PBEsol run on Cs2Rb2OAt2 in No. 139 (remark: without LO-TO splitting) finished: highest-frequency Γ mode without LO–TO splitting = 244 cm-1
GFN1-xTB (tight binding) run on PbSi3CGe3 in No. 160 finished: V/N = 21.6 Å^3/atom
PET-OMat-S+D3(BJ) (machine-learned potential) run on AlGaTe2 in No. 8 finished: frequency of the lowest Γ-point optical mode (negative values denote imaginary frequencies) = 37.91 cm-1
rMGGAC run on InGa3P3Bi in No. 160 finished: theoretical electronic band gap = 0.00 eV
WC run on Zn5S3Se2 in No. 166 finished: DOS near EF (about ±0.2 eV) = 0.157 states/eV per atom
MS2 run on B4PAsSb2 in No. 38 finished: theoretical minimum direct band gap = 1.013 eV
optPBE-vdW run on VPt2Ag in No. 123 finished: V/N = 15.6 Å^3/atom
optPBE-vdW run on NiAlSb in No. 216 finished: formation energy = -0.31 eV atom⁻¹
PBEsol+D3(BJ) run on SrCa3O4 in No. 221, +2% equibiaxial strain in (001) finished: strain energy per atom = 8.698 meV atom⁻¹, average of the two in-plane principal stresses (tension taken as positive) = 4.699 GPa
rSCAN run on InTaO4 in No. 216 finished: formation energy = -2.38 eV atom⁻¹
WC run on W2CrFe in No. 225 finished: largest local spin magnetic moment μ_spin = 0.000 μ_B
HSE06 run on Mg3CdO2S2 in No. 5, fixed Mg3ZnO2S2 cell finished: theoretical electronic band gap = 3.17 eV
r2SCAN run on SbTaO4 in Pnc2 finished: V/N = 13.5 Å^3/atom [observed: SbTaO4 (Pnna): volume = 13.37 Å³/atom (diffraction)]
PET-OMat-S (machine-learned potential) run on Co3In2B2 in No. 65 finished: Voigt–Reuss–Hill shear modulus = 56.29 GPa, E_VRH = 150.0 GPa, VRH Poisson's ratio = 0.332, longitudinal sound speed in the polycrystalline material = 5.115 km/s, shear sound speed (polycrystalline) = 2.563 km/s, θD from the mean sound velocity = 375.4 K
PBEsol run on L12 TiCo3 in No. 221, +0.75% equibiaxial strain in (001) finished: net magnetization = 0.63 Bohr magnetons per atom
PBEsol run on TaNb2Au6 in R-3m, at 4 GPa (remark: without LO-TO splitting) finished: highest-frequency Γ mode without LO–TO splitting = 199 cm-1
SevenNet-l3i5 (machine-learned potential) run on HfCoGe2Si2 in No. 160 finished: K0 = 131 GPa
r2SCAN run on hcp Hf in P63/mmc, +1% biaxial strain in the (10-10) plane, other dimensions held finished: DOS near EF (about ±0.2 eV) = 0.682 states/eV per atom, Fermi velocity averaged over the Fermi surface = 4.528 10⁵ m/s, Drude ħω_p (rms average over x, y and z) = 4.205 eV, directionally averaged resistivity–mean free path product = 14.35 10⁻¹⁶ Ω m², strain energy per atom = 3.657 meV atom⁻¹, average of the two in-plane principal stresses (tension taken as positive) = 2.467 GPa
r2SCAN run on TiSi3C4 in No. 156, +1.6% [0001] uniaxial strain finished: V/N = 11.1 Å^3/atom
rVV10 run on TaPt2 in No. 71 finished: theoretical electronic band gap = 0.00 eV
r²SCAN+rVV10 run on MoFe2InN in No. 123 (remark: doubtful: it includes the strain energy of another functional's geometry) finished: formation energy = -0.08 eV atom⁻¹
r²SCAN+SOC run on Fr2ZnCdI6 in No. 164 finished: V/N = 42.9 Å^3/atom
r2SCAN run on hcp Ag, -1% equibiaxial strain in (11-20) (remark: without LO-TO splitting) finished: highest-frequency Γ mode without LO–TO splitting = 167 cm-1
r2SCAN run on Zr2Ti4CuAgN2 in No. 139 finished: ρ_calc = 6.345 g/cm³, average nearest-neighbor distance ⟨dNN⟩ = 2.260 Å, lattice parameter along the a axis = 5.823 Å, c-axis length = 8.852 Å, mean separation ⟨d⟩ between silver and its 12 closest neighbors = 2.985 Å, mean separation ⟨d⟩ between copper and its 12 closest neighbors = 2.985 Å